Computed values

Formula & Symmetry & Case & experimental value & Method & Result \\
\hline
La2Zn2CrO7 & P-421m & - & - & PBE+U & lattice constant a 8.038 Å; lattice constant c 5.436 Å \\
YbScSi2 & Amm2 & +0.75% biaxial strain in the (100) plane & - & GGA-PBE & lattice constant a 3.734 Å; lattice constant b 4.245 Å; lattice constant c 10.46 Å; density 5.489 g/cm³; mean distance to the nearest neighbour 2.662 Å; shortest distance from Si to its first shell of neighbours 2.427 Å \\
Ge3Si2C & P3m1 & -1% biaxial strain in the (11-20) plane & - & GGA-PBEsol & lattice constant a 3.693 Å; lattice constant c 9.055 Å; density 4.405 g/cm³; mean distance to the nearest neighbour 2.152 Å; shortest distance from Si to its first shell of neighbours 1.883 Å; longest distance from Si to its first shell of neighbours 2.386 Å \\
Ba2ZrPbO6 & P4/mmm & -1.2% biaxial strain in the (001) plane & - & GGA-PBEsol & lattice constant a 4.181 Å; lattice constant c 8.478 Å; density 7.496 g/cm³; mean distance to the nearest neighbour 2.257 Å; shortest distance from Pb to its first shell of neighbours 2.091 Å; longest distance from Pb to its first shell of neighbours 2.170 Å \\
TaNbN2 & Imm2 & -3% biaxial strain in the (001) plane & - & GGA-PBEsol & lattice constant a 2.799 Å; lattice constant b 2.799 Å; lattice constant c 10.37 Å; density 12.34 g/cm³; mean distance to the nearest neighbour 2.159 Å; shortest distance from Nb to its first shell of neighbours 2.162 Å \\
TiNb2TaC4 & P2/m & -0.8% biaxial strain in the (010) plane & - & r²SCAN & lattice constant a 5.392 Å; lattice constant b 3.158 Å; lattice constant c 5.401 Å; density 8.855 g/cm³; mean distance to the nearest neighbour 2.194 Å; shortest distance from Ta to its first shell of neighbours 2.194 Å \\
InGaTe2 & I222 & +1.6% biaxial strain in the (001) plane & - & GGA-PBE & lattice constant a 7.122 Å; lattice constant b 8.530 Å; lattice constant c 8.377 Å; density 5.740 g/cm³; mean distance to the nearest neighbour 2.925 Å; shortest distance from Te to its first shell of neighbours 2.699 Å \\
FePO4 & Cmcm & +2% biaxial strain in the (001) plane & FePO4 (Cmcm): a = 5.231, b = 7.774, c = 6.333 Å (neutron powder diffraction, on the paper's own axes); FePO4 (ε, Cmcm): density 3.86 g/cm³ (average of three determinations, metastable high-pressure phase, crystal structure) & GGA-PBE & lattice constant a 5.413 Å; lattice constant b 8.079 Å; lattice constant c 6.358 Å; density 3.603 g/cm³; mean distance to the nearest neighbour 1.616 Å; shortest distance from O to its first shell of neighbours 1.539 Å \\
GeSi7 & Pmm2 & at 4 GPa & - & GGA-PBEsol & lattice constant a 3.815 Å; lattice constant b 7.628 Å; lattice constant c 5.375 Å; density 2.858 g/cm³; mean distance to the nearest neighbour 2.326 Å; shortest distance from Ge to its first shell of neighbours 2.355 Å \\
MnFe3PdNi3 & P4mm & -0.5% uniaxial strain along [110] & - & GGA-PBE & lattice constant a 2.616 Å; lattice constant c 14.29 Å; density 8.579 g/cm³; mean distance to the nearest neighbour 2.530 Å; shortest distance from Pd to its first shell of neighbours 2.616 Å; longest distance from Pd to its first shell of neighbours 2.742 Å \\
Ni4SiGe3 & Pm & -1% uniaxial strain along [010] & - & GGA-PBEsol & lattice constant a 5.283 Å; lattice constant b 3.399 Å; lattice constant c 5.698 Å; density 7.803 g/cm³; mean distance to the nearest neighbour 2.309 Å; shortest distance from Si to its first shell of neighbours 2.259 Å \\
OsCrO4 & C2/m & - & - & PBE+U & lattice constant a 9.350 Å; lattice constant b 5.801 Å; lattice constant c 4.739 Å; β of the conventional cell 92.20 ° \\
CdHg2S3 & Cm & -1% biaxial strain in the (100) plane & - & GGA-PBEsol & lattice constant a 7.246 Å; lattice constant b 12.33 Å; lattice constant c 7.115 Å; density 6.745 g/cm³; mean distance to the nearest neighbour 2.526 Å; shortest distance from S to its first shell of neighbours 2.520 Å \\
cubic In2Ge2O7 & - & at 3 GPa & - & GGA-PBEsol & lattice constant a 9.721 Å; density 7.040 g/cm³; mean distance to the nearest neighbour 1.945 Å; shortest distance from In to its first shell of neighbours 2.105 Å; longest distance from In to its first shell of neighbours 2.105 Å; change in volume -1.356 % \\
Nd2V2O7 & Fd-3m & - & - & GGA-PBEsol & lattice constant a 10.10 Å; density 6.469 g/cm³; mean distance to the nearest neighbour 2.003 Å; shortest distance from Nd to its first shell of neighbours 2.188 Å; longest distance from Nd to its first shell of neighbours 2.188 Å \\
Ti3Ta3Al2C4 & P-3m1 & -1.2% biaxial strain in the (0001) plane & - & GGA-PBE & lattice constant a 3.059 Å; lattice constant c 19.06 Å; density 8.472 g/cm³; mean distance to the nearest neighbour 2.262 Å; shortest distance from Ta to its first shell of neighbours 2.172 Å; longest distance from Ta to its first shell of neighbours 2.213 Å \\